Heusler TiNi$_2$Al by EAM (force field) -> speed of sound (longitudinal, polycrystalline) 4.868 km/s, transverse elastic wave velocity in the polycrystal 1.992 km/s, Debye temperature from elastic constants 279.0 K [experiment: Debye temperature = 411 K (calorimetric, low-temperature specific heat)]
half-Heusler NiMnSb, at 20 GPa by GGA-PBEsol -> average volume per atom 14.6 Å^3/atom [experiment: NiMnSb (F-43m) at ambient pressure: volume = 17.29 Å³/atom (diffraction)]
ordered WS$_{1.5}$Se$_{0.5}$, two-dimensional (2D) nanosheet, +0.75% biaxial strain in its plane by GGA-PBE -> energy relative to the unstrained structure 1.660 meV per atom, average in-plane stress (tensile positive) 1.233 N/m
ordered VSi$_{0.5}$Ge$_{0.5}$ [Pmmm, No. 47] by GGA-PBE (remark: doubtful) -> average electron speed at the Fermi level 3.971 10⁵ m/s
BaSi [Cmcm] by PET-OMat-S (machine-learned potential) (remark: without LO-TO splitting) -> highest Γ-point phonon frequency 334 1/cm
OsPAs [Pmn21], at 8 GPa by r²SCAN (remark: doubtful) -> direction-averaged optical dielectric constant 16.77, polarization-averaged long-wavelength refractive index 4.095
YInN$_2$ [P4/nmm, No. 129], +1.5% biaxial strain in the (001) plane by GGA-PBEsol -> calculated direct gap E$_g$,dir 0.726 eV
ordered W$_{0.25}$Mo$_{0.75}$Te$_2$ [Pmm2, No. 25], +1% biaxial strain in the (010) plane by HSE06@PBE -> calculated band-gap energy 1.10 eV
In$_2$B$_5$P$_2$Sb$_5$ [Cm, No. 8] by PBE+D4 -> DOS within ~0.4 eV of E$_F$ 0.230 states/eV per atom
Sn$_2$Ge$_2$P$_2$IBr, two-dimensional (2D) nanosheet by r²SCAN -> calculated band-gap energy 1.15 eV
GaB$_3$P$_4$ [P$\bar{4}$3m, No. 215] by PET-MAD-S 1.6 (machine-learned potential) (remark: without LO-TO splitting) -> highest Γ-point phonon frequency 721 1/cm
CuPt-ordered InAs$_{0.5}$Sb$_{0.5}$ by PET-OMat-S (machine-learned potential) -> E$_f$ -0.15 eV per atom
ordered Sn$_{0.25}$Si$_{0.75}$ [R3m, No. 160], +3% biaxial strain in the (0001) plane by LDA -> average volume per atom 24.2 Å^3/atom
InAlP2 [P3m1] by GGA-PBEsol -> calculated band-gap energy 1.19 eV [experiment: Al0.5In0.5P (alloy, F-43m): smallest direct gap = 2.61 eV (film, 6e+17 carriers per cm³, p-type cladding layer in laser structure, photoreflectance)]
NaBaNbBiO$_6$ [F$\bar{4}$3m, No. 216], at 12 GPa by GGA-PBE -> DOS within ~0.2 eV of E$_F$ 0.168 states/eV per atom
L10 PtZn [P4/mmm] by GGA-PBE -> DOS within ~0.2 eV of E$_F$ 0.228 states/eV per atom, G$_H$ 64.17 GPa, VRH Young's modulus 171.6 GPa, elastic tensor component C$_{11}$ 291.0 GPa, elastic tensor component C$_{12}$ 96.90 GPa, elastic tensor component C$_{13}$ 149.3 GPa
CoPtNi$_2$ [P2/m, No. 10] by SevenNet-0 (machine-learned potential) -> bulk modulus K 240 GPa
CdAg [P$\bar{6}$m2, No. 187], on the lattice of CdZn by GGA-PBEsol -> mean nearest-neighbour (NN) spacing 2.858 Å, average of the 12 shortest interatomic distances from the Ag site 2.939 Å
GeSi2N4 [Pm], -2% biaxial strain in the (100) plane by GGA-PBEsol -> harmonic average of the effective mass of holes over crystal directions 1.322 m_0, energy relative to the unstrained structure 11.74 meV per atom, average in-plane stress (tensile positive) -8.667 GPa
CrPS4, sheet by HSE03 -> ionization energy 6.44 eV
HfZrMo$_2$Si$_2$ [Pmc2$_1$, No. 26], -1.6% biaxial strain in the (001) plane by GGA-PBEsol -> DOS within ~0.4 eV of E$_F$ 0.453 states/eV per atom, energy relative to the unstrained structure 9.286 meV per atom, average in-plane stress (tensile positive) -5.677 GPa
rocksalt InTe by GGA-PBE -> DOS within ~0.2 eV of E$_F$ 0.496 states/eV per atom, average electron speed at the Fermi level 9.352 10⁵ m/s, Drude ħω_p (rms average over x, y and z) 6.520 eV, product of resistivity and electron mean free path, averaged over directions 12.12 10⁻¹⁶ Ω m²
wurtzite InP [P63mc] by LDA -> calculated direct gap E$_g$,dir 0.626 eV [experiment: InP (P63mc): band gap = 1.42 eV (nanostructure, 300 K, photoluminescence)]
Zr$_4$V$_4$W$_3$Re [C2/m, No. 12], +2% uniaxial strain along [100] by AM05 (remark: doubtful) -> DOS within ~0.4 eV of E$_F$ 0.927 states/eV per atom
norsethite BaMgC$_2$O$_6$ [R$\bar{3}$c, No. 167], at 4 GPa by r²SCAN+D4 -> calculated direct gap E$_g$,dir 5.019 eV
HfNbCr2Al2C2 [P3m1] by LDA -> E$_f$ -0.38 eV per atom
Si$_2$CGe [P$\bar{4}$m2, No. 115] by MACE-MPA-0 (machine-learned potential) (remark: doubtful: it relaxed to a cell whose proportions differ from the given one's by over 8%) -> E$_f$ 0.19 eV per atom
stannite Cu$_2$ZnSnS$_4$ by GGA-PBE -> average volume per atom 20.5 Å^3/atom [experiment: Cu2ZnSnS4 (I-4): volume = 20.02 Å³/atom (293 K, diffraction)]
TaHf$_2$C$_3$ [P$\bar{3}$m1, No. 164] by GGA-PBE -> average volume per atom 12.1 Å^3/atom
wurtzite BeTe [P63mc] by HSE06@PBE -> calculated direct gap E$_g$,dir 3.570 eV [experiment: BeTe (zinc blende, F-43m): smallest direct gap = 4.1 eV (300 K, optical reflection)]
zincblende CdSe [F$\bar{4}$3m, No. 216] by PBE+D4 -> Poisson's ratio (Hill) 0.374, speed of sound (longitudinal, polycrystalline) 3.546 km/s, transverse elastic wave velocity in the polycrystal 1.590 km/s, Debye temperature from elastic constants 174.0 K [experiment: CdSe (P63mc): Poisson's ratio = 0.38 (polycrystal, 295 K, from pulse-echo speeds of sound), longitudinal speed of sound = 3.86 km/s (300 K), transverse speed of sound = 1.54 km/s (single crystal, 300 K, piezoelectrically active shear mode), Debye temperature = 181 K]
Y2Bi2Se3Te3 [Cm], -1.5% biaxial strain in the (100) plane by r²SCAN+D3(BJ) -> longest center-to-vertex distance in the Te coordination polyhedron 3.244 Å, relative change in the (100) interplanar spacing 1.109 %